First-principles data

At the GW (G0W0 from PBEsol) level, cubic BAs (biaxially strained by +1.2% in the (111) plane) shows a computed electronic band gap of 1.69 eV. Experimentally, unstrained BAs (cubic (zinc blende), F-43m) has a band gap of 1.82 eV (single crystal, 300 K, UV-visible absorption).
According to PET-OMat-S (machine-learned potential), CaC2-I (I4/mmm) has a volume per atom of 16.1 A^3/atom. In the lab, CaC2 (P-1) shows a volume of 16.32 Å³/atom (diffraction).